{"formula": "tetragonal ZnAgGd2", "sg": "#123", "case": "(001) plane strained biaxially by +2%", "xc": "HSE06", "calculated bandgap [eV]": 0.00}
{"formula": "hexagonal LiPdSr2As2", "sg": "#187", "case": "-0.5% [010] uniaxial strain", "xc": "PBEsol", "electronic density of states near the Fermi level (within about 0.2 eV) [states/eV per atom]": 0.553, "ΔE vs. the undeformed cell [meV/atom]": 0.174, "uniaxial stress (tension positive) [GPa]": -0.494}
{"formula": "hexagonal BiBaLi", "sg": "#194", "xc": "SCAN0", "calculated bandgap [eV]": 1.76}
{"formula": "Ta7Mo", "sg": "I4/mmm", "case": "+1.5% biaxial strain in the (001) plane", "xc": "PET-OMat-S (machine-learned potential)", "ΔE vs. the undeformed cell [meV/atom]": 4.221, "mean in-plane stress σ∥ (positive = tensile) [GPa]": 2.529}
{"formula": "tetragonal AuSr2LiO4", "sg": "#123", "case": "(001) plane strained biaxially by +2%", "xc": "SevenNet-0 (machine-learned potential)", "ΔE vs. the undeformed cell [meV/atom]": 8.985, "mean in-plane stress σ∥ (positive = tensile) [GPa]": 4.881}
{"formula": "tetragonal Ga2NbTa2", "sg": "#127", "xc": "HSE06", "calculated bandgap [eV]": 0.00}
{"formula": "orthorhombic In2Ba2O5", "sg": "#46", "case": "-2% [010] uniaxial strain", "measured": "unstrained In2Ba2O5 (Ima2): volume = 16.97 Å³/atom (diffraction)", "xc": "SevenNet-0+D3(BJ) (machine-learned potential)", "average volume per atom [A^3/atom]": 17.3}
{"formula": "tetragonal IrCaNaH6", "sg": "#129", "xc": "HSE06", "average volume per atom [A^3/atom]": 10.6}